Q: What does DFT (r2SCAN) give for LiNiRh2 (#44)?
A: The formation energy per atom is -0.07 eV atom⁻¹.

Task: estimate the DFT (r2SCAN) result for Ta3Ru2Rh (#51).
Answer: formation energy per atom -0.39 eV atom⁻¹

Q: What does r2SCAN+rVV10 give for half-Heusler MnPtBi?
A: The formation energy per atom is -0.37 eV atom⁻¹.

Task: estimate the DFT (r2SCAN) result for LiIrTe4 (#14).
Answer: formation energy per atom -0.47 eV atom⁻¹

Q: What does r2SCAN+U give for CoMnFeO3F (#62)?
A: The formation energy per atom is -1.83 eV atom⁻¹.

When Hf2Ni7 (C2/m) is measured, the formation enthalpy is -396.9 kJ/mol (298 K, direct synthesis calorimetry).
Task: estimate the DFT-PBE result for Hf2Ni7 (C2/m).
Answer: formation energy per atom -0.46 eV atom⁻¹

Task: estimate the DFT (r2SCAN) result for YPd2 (#74).
Answer: formation energy per atom -0.79 eV atom⁻¹

Q: What does r2SCAN+rVV10 give for Cs2Co3Se4 (#72)?
A: The formation energy per atom is -0.74 eV atom⁻¹.

Q: What does DFT (LDA) give for TiFeNiPt (P4/mmm)?
A: The formation energy per atom is -0.54 eV atom⁻¹.

Task: estimate the DFT (r2SCAN) result for Sc3Pt3Sn2 (#193).
Answer: formation energy per atom -0.93 eV atom⁻¹

Q: What does DFT (r2SCAN) give for ScIr2Al (#225)?
A: The formation energy per atom is -1.09 eV atom⁻¹.

Q: What does DFT (r2SCAN) give for CuAu-ordered Ga0.5Al0.5As?
A: The formation energy per atom is -0.54 eV atom⁻¹.